First-principles data

crystal & space group & case & method & remark & result & measured \\
\hline
cubic double perovskite Sr2ZnMoO6 & - & - & GGA-PBE & - & volume 13 Å³/atom & Sr2ZnMoO6 (I4/m): volume 12.46 Å³/atom (diffraction) \\
CdInTeSe & P4/mmm, tetragonal & +4.5% [110] uniaxial strain, lateral dimensions fixed & CHGNet 0.3.0 (machine-learned potential) & - & energy relative to the unstrained cell 3.745 meV/atom; uniaxial stress, positive in tension 0.875 GPa & - \\
Ti3VO8 & P-4m2, tetragonal & at a pressure of 2.5 GPa & GGA-PBE & - & density of states within about 0.4 eV of the Fermi level 0.234 states/eV per atom; spin polarisation near the Fermi level 91.10 %; largest spin moment on one atom 0.790 μB & - \\
Ta2WRu & P4/mmm, tetragonal & +3% [110] uniaxial strain & r2SCAN meta-GGA & - & volume 16 Å³/atom & - \\
Sn3GeSi2N8 & Pm, monoclinic & (010)-plane biaxial strain: +1.5% & PET-OMat-S+D3(BJ) (machine-learned potential) & - & energy relative to the unstrained cell 5.835 meV/atom; mean in-plane stress, positive in tension 4.508 GPa & - \\
cubic Ag2O & Pn-3m & +1.6% biaxial strain in the (001) plane & r2SCAN meta-GGA & - & volume 18 Å³/atom & unstrained Ag2O (Pn-3m): volume 17.50 Å³/atom (diffraction) \\
Pb7GeO8 & Cm & +2% biaxial strain in the (001) plane & HSE06@PBE & - & calculated smallest direct gap 2.034 eV & - \\
tetragonal strontium hafnium oxide & - & at a pressure of 2.5 GPa & HSE06@PBE & - & calculated band gap 5.9 eV & SrHfO3 (cubic perovskite, Pm-3m) at ambient pressure: band gap 6.1 eV \\
α-GeTe & R3m & - & PET-MAD-S 1.6 (machine-learned potential) & - & volume 28 Å³/atom & GeTe (Fm-3m): volume 27.27 Å³/atom (diffraction) \\
ScInAl2O6 & P-3m1, trigonal & -1% [11-20] uniaxial strain & GGA-PBEsol & - & energy relative to the unstrained cell 0.789 meV/atom; uniaxial stress, positive in tension -2.214 GPa & - \\
Au7Zn & P2/m, monoclinic & +1.5% [010] uniaxial strain & GGA-PBEsol & - & lattice constant a 4.881 Å; lattice constant b 2.964 Å; lattice constant c 9.437 Å; density 17.95 g/cm³; mean distance to the nearest neighbour 2.798 Å; shortest distance from Zn to its first shell of neighbours 2.741 Å & - \\
bismuth scandium oxide & R3c, rhombohedral & fixed BiFeO3 cell & GGA-PBE & - & lowest optical phonon at the zone centre (negative if imaginary) 93.66 cm⁻¹ & - \\
PbGe9 & Imm2 & - & GGA-PBE & - & formation energy 0.1 eV/atom & - \\
GeSb2SeTe3 & Imm2, orthorhombic & at a pressure of 3 GPa & r2SCAN meta-GGA & - & lattice constant a 5.851 Å; lattice constant b 5.955 Å; lattice constant c 11.75 Å; density 6.311 g/cm³; mean distance to the nearest neighbour 2.757 Å; shortest distance from Se to its first shell of neighbours 2.437 Å & - \\
ordered Sn0.2Si0.8C & P3m1, trigonal & - & PET-MAD-S 1.6 (machine-learned potential) & without LO-TO splitting & highest zone-center phonon frequency 935 cm-1 & - \\
boron nitride & F-43m, cubic & at a pressure of 3 GPa & r2SCAN+D3(BJ) & - & volume 6 Å³/atom & BN (F-43m) at ambient pressure: volume 5.91 Å³/atom (diffraction) \\
Pb2GeSn & P3m1 & - & r2SCAN meta-GGA & doubtful: it includes the strain energy of another functional's geometry & formation energy 0.2 eV/atom & - \\
SrB6 & Pm-3m & - & SCAN & - & volume 10 Å³/atom & - \\
Li2PCl5 & I4/m, tetragonal & - & HSE06@PBE & - & calculated smallest direct gap 0.998 eV & - \\
CaF2-type nickel disilicide & - & -4.5% [001] uniaxial strain & GFN1-xTB (tight binding) & without LO-TO splitting & highest zone-center phonon frequency 266 cm-1 & - \\
hafnium germanate & Cmmm, orthorhombic & - & GGA-PBE & - & hole mass (harmonic mean over directions) 1.732 m_e; shear modulus (Hill average) 110.2 GPa; Young's modulus (Hill average) 281.0 GPa; Poisson's ratio (Hill average) 0.274; longitudinal speed of sound in a polycrystal 6.767 km/s & - \\
wolframite-type scandium orthoniobate & - & (001)-plane biaxial strain: +2% & rSCAN & - & volume 12 Å³/atom & - \\
alpha-SnO & P4/nmm & +2.4% biaxial strain in the (001) plane, other dimensions held & r2SCAN+D3(BJ) & - & mean distance to the nearest neighbour 2.246 Å; shortest distance from Sn to its first shell of neighbours 2.246 Å; longest distance from Sn to its first shell of neighbours 2.246 Å & - \\
indium monophosphide & P-6m2, hexagonal & - & GFN1-xTB (tight binding) & - & shear modulus (Hill average) 36.21 GPa; Young's modulus (Hill average) 95.40 GPa; energy relative to the R-3m structure 107.2 meV/atom & InP (F-43m): shear modulus 34.3 GPa (isotropic average of measured elastic constants), Young's modulus 89 GPa \\
rutile (titanium(IV) oxide) & - & (110)-plane biaxial strain: -1.5% & GFN1-xTB (tight binding) & - & volume 9 Å³/atom & unstrained TiO2 (P42/mnm): volume 10.41 Å³/atom (diffraction) \\
ordered GeS0.5Se0.5 & Pmn2_1, orthorhombic & +2.4% shear, axes [100] and [001] & GW (G₀W₀@PBE) & - & calculated smallest direct gap 1.586 eV & unstrained GeS0.5Se0.5 (alloy, Pnma): smallest direct gap 1.38 eV (polarised absorption and photoreflectance) \\
CaCo2O4 & Cmcm & -1.5% biaxial strain in the (001) plane & DFT-LDA & - & volume 9 Å³/atom & - \\
Ca2ZrSnO6 & Fm-3m, cubic & - & r2SCAN meta-GGA & - & formation energy -2.9 eV/atom & - \\
NiCo2Se4 & Fd-3m & -3% biaxial strain in the (001) plane, other dimensions held & PET-OMat-S (machine-learned potential) & - & energy relative to the unstrained cell 24.58 meV/atom; mean in-plane stress, positive in tension -8.145 GPa & - \\
elemental thallium & P6_3/mmc, hexagonal & (0001)-plane biaxial strain: -0.5% & PET-OMAD-S (machine-learned potential) & without LO-TO splitting & highest zone-center phonon frequency 80 cm-1 & - \\
Al4NAs3 & Amm2 & - & SevenNet-l3i5 (machine-learned potential) & - & formation energy -0.5 eV/atom & - \\
Mg2Zn5O7 & R3m, rhombohedral & at a pressure of 12 GPa & r2SCAN meta-GGA & - & change in volume -6.875 % & - \\